First-principles data

crystal; symmetry; case; theory; remark; result; measured
VN (vanadium nitride); Fm-3m; at 9 GPa; DFT (PBEsol); -; "Poisson's ratio (Hill average) 0.284; longitudinal speed of sound in a polycrystal 9.885 km/s; transverse speed of sound in a polycrystal 5.433 km/s; elastic Debye temperature 892.7 K"; "VN (B1, Fm-3m) at ambient pressure: Debye temperature 420 K (calorimetric, computed per mole of metal atoms only, low-temperature specific heat); VN (Fm-3m): Poisson's ratio 0.256 (film, VRH average of measured elastic constants)"
Hf4CN3; Pm-3m; -; DFT (PBE); -; "Poisson's ratio (Hill average) 0.230; longitudinal speed of sound in a polycrystal 6.086 km/s; transverse speed of sound in a polycrystal 3.604 km/s; elastic Debye temperature 521.0 K"; -
cubic PbZrO3; Pm-3m; -; DFT (PBEsol); -; "Poisson's ratio (Hill average) 0.292; longitudinal speed of sound in a polycrystal 5.880 km/s; transverse speed of sound in a polycrystal 3.190 km/s; elastic Debye temperature 437.3 K"; -
SiC; F-43m; on the lattice of GeC; DFT (PBEsol); -; "Poisson's ratio (Hill average) 0.044; longitudinal speed of sound in a polycrystal 10.75 km/s; transverse speed of sound in a polycrystal 7.423 km/s; elastic Debye temperature 1052 K"; "unstrained SiC (3C, F-43m): Debye temperature 1200 K (300 K); unstrained SiC (cubic, F-43m): longitudinal speed of sound 11.2 km/s; unstrained SiC (phase not stated): transverse speed of sound 7.74 km/s (ceramic, SiC-B grade, density 3.23 g/cm3); unstrained SiC (β, F-43m): Poisson's ratio 0.19"
Fe; Fm-3m; -; DFT (PBE); doubtful; "Poisson's ratio (Hill average) 0.298; longitudinal speed of sound in a polycrystal 7.305 km/s; transverse speed of sound in a polycrystal 3.920 km/s; elastic Debye temperature 599.6 K"; "Fe (Im-3m): Poisson's ratio 0.291 (treated as isotropic solid), longitudinal speed of sound 5.96 km/s (bulk (plate) velocity); Fe (cubic): transverse speed of sound 3.23 km/s (0 K); Fe (α, Im-3m): Debye temperature 467 K (bulk)"
cubic perovskite PbHfO3; -; -; LAK; -; "Poisson's ratio (Hill average) 0.272; longitudinal speed of sound in a polycrystal 5.486 km/s; transverse speed of sound in a polycrystal 3.070 km/s; elastic Debye temperature 419.6 K"; -
zinc blende GaSb; -; -; LAK; -; "Poisson's ratio (Hill average) 0.211; Vickers hardness (empirical estimate) 5.754 GPa; longitudinal speed of sound in a polycrystal 4.474 km/s; transverse speed of sound in a polycrystal 2.709 km/s; elastic Debye temperature 284.9 K"; Poisson's ratio 0.3 (sphalerite), Knoop hardness 450 kgf/mm² (300 K), longitudinal speed of sound 4.26 km/s (298 K), transverse speed of sound 2.52 km/s, Debye temperature 266 K (zincblende, 300 K)
zinc blende CdTe; -; -; r2SCAN meta-GGA; -; "Poisson's ratio (Hill average) 0.343; longitudinal speed of sound in a polycrystal 3.233 km/s; transverse speed of sound in a polycrystal 1.579 km/s; elastic Debye temperature 160.9 K"; Poisson's ratio 0.41 (zincblende), longitudinal speed of sound 3.4 km/s (zincblende, 300 K), transverse speed of sound 1.7 km/s (zincblende, 300 K), Debye temperature 158 K
rock salt PbTe; -; -; DFT (PBE); -; "Poisson's ratio (Hill average) 0.242; longitudinal speed of sound in a polycrystal 2.997 km/s; transverse speed of sound in a polycrystal 1.749 km/s; elastic Debye temperature 175.8 K"; Poisson's ratio 0.26, longitudinal speed of sound 2900 m/s (NaCl type), transverse speed of sound 1600 m/s (NaCl type), Debye temperature 127 K (NaCl type, 298 K, diffraction, X-ray Debye-Waller factors)
Ca3GeSe4; Pm-3m; -; DFT (PBEsol); -; "Poisson's ratio (Hill average) 0.242; longitudinal speed of sound in a polycrystal 4.795 km/s; transverse speed of sound in a polycrystal 2.796 km/s; elastic Debye temperature 317.9 K"; -
LiAg7; Fm-3m; on the lattice of LiPt7; DFT-LDA; -; "Poisson's ratio (Hill average) 0.367; longitudinal speed of sound in a polycrystal 4.996 km/s; transverse speed of sound in a polycrystal 2.287 km/s; elastic Debye temperature 316.3 K"; -
rock salt ScN; -; -; optB86b-vdW; -; "Poisson's ratio (Hill average) 0.189; longitudinal speed of sound in a polycrystal 9.963 km/s; transverse speed of sound in a polycrystal 6.168 km/s; elastic Debye temperature 901.6 K"; Debye temperature 721 K
CsCl-type CuPd; -; -; SCAN; -; Poisson's ratio (Hill average) 0.364; -
zinc-blende MgSe; F-43m; -; DFT (PBEsol); -; "Poisson's ratio (Hill average) 0.358; longitudinal speed of sound in a polycrystal 4.544 km/s; transverse speed of sound in a polycrystal 2.135 km/s; elastic Debye temperature 241.1 K"; -
α-Sn; Fd-3m; -; r2SCAN meta-GGA; -; "Poisson's ratio (Hill average) 0.257; Vickers hardness (empirical estimate) 3.822 GPa; longitudinal speed of sound in a polycrystal 3.724 km/s; transverse speed of sound in a polycrystal 2.131 km/s; elastic Debye temperature 214.7 K"; "Debye temperature 210 K (gray); Sn (I41/amd): Poisson's ratio 0.33 (293 K, annealed), longitudinal speed of sound 3.32 km/s (293 K, isotropic solid), transverse speed of sound 1.67 km/s (298 K); Sn (bct, I41/amd): Vickers hardness 5 kgf/mm² (annealed)"
GaN (gallium nitride); Fm-3m; on the lattice of AlN; r2SCAN meta-GGA; -; "Poisson's ratio (Hill average) 0.257; longitudinal speed of sound in a polycrystal 9.579 km/s; transverse speed of sound in a polycrystal 5.476 km/s; elastic Debye temperature 898.2 K"; "unstrained GaN (P63mc): Poisson's ratio 0.183 (298 K), longitudinal speed of sound 7.799 km/s (single crystal, average of measured single-crystal elastic constants), transverse speed of sound 4.444 km/s (single crystal, average of measured single-crystal elastic constants); unstrained GaN (wurtzite, P63mc): Debye temperature 600 K"